Calculated properties

[GGA-PBEsol] InSbSe3 (space group Cc): cell volume per atom = 27.4 Å³/atom
[LDA] tetragonal Cd₅S₄Te (space group I4̄, #82): calculated bandgap = 0.97 eV [experiment: CdS0.8Te0.2 (alloy, wurtzite, P63mc): optical gap = 2.0 eV (film, direct allowed transition, optical transmission)]
[SCAN+rVV10] orthorhombic TaPtGe (space group Pnma, #62) (remark: doubtful: it includes the strain energy of another functional's geometry): ΔHf = -0.56 eV atom⁻¹
[r²SCAN] delafossite RhPdO₂, -2.4% [0001] uniaxial strain: calculated bandgap = 0.00 eV [experiment: unstrained RhPdO2 (R-3m): band gap = 0 eV (metallic, no gap)]
[LDA] monoclinic ZrV₂Se₄ (space group Cm, #8): magnetic moment per atom = 0.01 μ_B/atom
[MACE-MPA-0 (machine-learned potential)] rhombohedral Ca₂Ir₃Pb (space group R3̄m, #166): VRH shear modulus G = 35.76 GPa, polycrystalline Young's modulus (Hill) = 97.21 GPa, elastic stiffness constant C11 = 191.6 GPa, elastic stiffness constant C12 = 100.2 GPa, elastic stiffness constant C13 = 89.86 GPa, elastic stiffness constant C33 = 125.0 GPa
[BEEF-vdW] monoclinic Cd₂Al₂SiGeO₈F₂ (space group C2, #5): calculated smallest valence-to-conduction band gap at the same k-point = 2.873 eV
[MACE-MPA-0 (machine-learned potential)] hexagonal Hf₄GaC₃ (space group P6₃/mmc, #194): lowest q = 0 optical phonon frequency ν_opt (minus sign if imaginary) = 34.53 cm⁻¹
[SCAN] orthorhombic Nb₅Ir (space group Cmmm, #65), pressurized to 4 GPa: D(E) averaged from about 0.2 eV below to about 0.2 eV above EF = 0.547 states/eV per atom
[GGA-PBEsol] rhombohedral Al₆N₅As (space group R3, #146), +1% equibiaxial strain in (0001), other strain components zero: calculated bandgap = 1.90 eV
[rSCAN] orthorhombic Cr₃B₄ (space group Immm, #71), pressurized to 4 GPa: calculated bandgap = 0.00 eV [experiment: Cr3B4 (Immm) at ambient pressure: band gap = 0 eV (metallic, no gap)]
[sX-LDA] cubic Ag₃PO₄ (space group P4̄3n, #218), +1.6% [001] uniaxial strain: calculated smallest valence-to-conduction band gap at the same k-point = 1.953 eV, optical transition energy (median) = 10.13 eV
[WC] orthorhombic CoAsS (space group Pmn2₁, #31): calculated bandgap = 0.00 eV [experiment: CoAsS (cobaltite, Pca21): band gap = 0.6 eV (298 K)]
[BEEF-vdW] tetragonal UPd₂Ge₂ (space group I4/mmm, #139) (remark: not the ground state): cell volume per atom = 18.9 Å³/atom
[GGA-PBEsol] 2H-ZnS: calculated bandgap = 2.15 eV [experiment: band gap = 3.91 eV (2H, 2 K, gap at Gamma)]
[r²SCAN] thortveitite-type Mg₂As₂O₇: strong-absorption edge at α = 10 × 10⁴ cm⁻¹ = 5.465 eV, optical reflectance for 589 nm light = 7.742 %, real part of the complex refractive index at 589 nm = 1.771, extinction coefficient at 589 nm = 0.000, real part of the complex refractive index at 193 nm = 1.985, extinction coefficient at 193 nm = 0.413
[PET-OMat-S (machine-learned potential)] tetragonal Ni₈CuRhAl₁₀ (space group I4/mmm, #139), +1.5% (001) biaxial strain: E_strain = 2.407 meV atom⁻¹, mean in-plane stress σ∥ (positive = tensile) = 2.116 GPa
[r²SCAN+rVV10] trigonal FeGa₂S₄ (space group P3̄m1, #164), magnetic ordering: ferromagnetic: ΔHf = -0.77 eV atom⁻¹
[GGA-PBEsol] triclinic BaSn₇P₁₀ (space group P1, #1): ΔHf = -0.10 eV atom⁻¹
[CHGNet 0.3.0 (machine-learned potential)] cubic VPt₃ (space group Pm3̄m, #221), +1% (001) biaxial strain: E_strain = 1.024 meV atom⁻¹, mean in-plane stress σ∥ (positive = tensile) = 1.084 GPa
[LDA] trigonal Ge₂Ga₂Te₅ (space group P3̄m1, #164), -1% (0001) biaxial strain: D(E) averaged from about 0.2 eV below to about 0.2 eV above EF = 0.370 states/eV per atom
[MVS] tetragonal CrB (space group I41/amd): D(E) averaged from about 0.2 eV below to about 0.2 eV above EF = 0.540 states/eV per atom
[GGA-PBEsol] orthorhombic MnFe₂PtNi₂ (space group Pmmm, #47): maximum site-projected spin moment = 3.084 μ_B
[PET-OMat-S (machine-learned potential)] tetragonal ThFe₂Si₂ (space group I4/mmm, #139): cell volume per atom = 15.7 Å³/atom
[GGA-PBEsol] cubic CsH (space group Pm3̄m, #221): mean high-frequency relative permittivity = 3.942, orientationally averaged refractive index in the long-wavelength limit = 1.985, birefringence Δn (ne − no) = 0.000 [experiment: CsH (Fm-3m): refractive index = 1.28 (at 589 nm)]
[GGA-PBEsol] rhombohedral H₄MnAs₃NS₆ (space group R3, #146), +2.25% (0001) biaxial strain: magnetic moment per atom = 0.33 μ_B/atom
[HSE] tetragonal Ru₂CoAl₄ (space group P4/mmm, #123): calculated bandgap = 0.00 eV
[GGA-PBEsol] monoclinic FeNO₄ (space group C2, #5) (remark: doubtful): electron band mass = 7.25 m₀
[PBEsol+SOC] TiMoSiC3 (space group P3m1): D(E) averaged from about 0.4 eV below to about 0.4 eV above EF = 0.233 states/eV per atom
[r²SCAN] tetragonal KLaHf₂O₆ (space group P4/mmm, #123), fixed KLaTi₂O₆ cell: elastic stiffness constant C33 = 663.1 GPa, elastic stiffness constant C44 = 70.95 GPa, ν_VRH = 0.334, longitudinal acoustic velocity (polycrystalline average) = 7.351 km s⁻¹, polycrystalline shear wave velocity = 3.670 km s⁻¹, Debye temperature from elastic constants = 536.0 K
[PET-OMat-S (machine-learned potential)] hexagonal TiNi₇ (space group P6̄m2, #187): ΔHf = -0.19 eV atom⁻¹
[vdW-DF-C09] monoclinic BaAuAg (space group C2/m, #12), -2.25% [100] uniaxial strain: D(E) averaged from about 0.2 eV below to about 0.2 eV above EF = 0.395 states/eV per atom